When zirconium(IV) silicate (ZrSiO4) in I41/amd is calculated with r²SCAN, the average volume per atom is 11.0 Å³/atom. Experiment gives it a volume of 10.99 Å³/atom (diffraction).

We ran GGA-PBEsol on In4GeSb2Te in I-42m and found that its arithmetic mean of the Voigt and Reuss shear moduli is 19.79 GPa, its Young's modulus (Voigt–Reuss–Hill average) is 51.33 GPa, its C11 is 59.19 GPa, its C12 is 33.80 GPa, its C13 is 33.18 GPa and its C33 is 60.45 GPa.

We ran DSH on yttrium selenide fluoride (YSeF) in C2/m and found that its calculated energy gap is 3.97 eV.

We ran SevenNet-l3i5 (machine-learned potential) on Ta4TiAl3 in Fmmm and found that its bulk elastic modulus is 161 GPa.

We ran HSE06 on ZrRhGa in P-6m2 (remark: without LO-TO splitting) and found that its highest optical phonon frequency at Γ is 248 cm-1.

We ran HSE06+D3(BJ) on Hf2ZrNbS8 in P3m1 (remark: doubtful: the run may have ended in a false, metastable or unconverged electronic or spin state) and found that its DOS within ~0.4 eV of EF is 0.149 states/eV per atom.

When Mn2Fe3Co2Pt in C2/m is calculated with LDA, the calculated energy gap is 0.00 eV.

We ran MS2 on Cr4Mo3 in C2/m and found that its DOS within ~0.2 eV of EF is 0.678 states/eV per atom.

When CuSiP2 in Ima2 is calculated with MACE-MPA-0 (machine-learned potential) (remark: without LO-TO splitting), the highest optical phonon frequency at Γ is 418 cm-1.

We ran rMS-RPBEl on SnCd2HgS4 in I-42m and found that its lowest photon energy hν with α ≥ 10 μm⁻¹ is 1.659 eV, its spectral reflectance at 589 nm is 14.98 %, its 589 nm refractive index is 2.063, its extinction coefficient k at 589 nm is 0.569, its 193 nm refractive index is 1.882 and its extinction coefficient k at 193 nm is 1.720.

When SnPtSSe3 in Pm is calculated with r2SCAN+D3(BJ) (remark: doubtful), the electron effective mass is 0.38 m_0.

When V2RhNi in P4/mmm is calculated with PET-OMat-S (machine-learned potential), the arithmetic mean of the Voigt and Reuss shear moduli is 81.84 GPa, the Young's modulus (Voigt–Reuss–Hill average) is 216.3 GPa, the C11 is 358.7 GPa, the C12 is 78.70 GPa, the C13 is 162.0 GPa and the C33 is 295.1 GPa.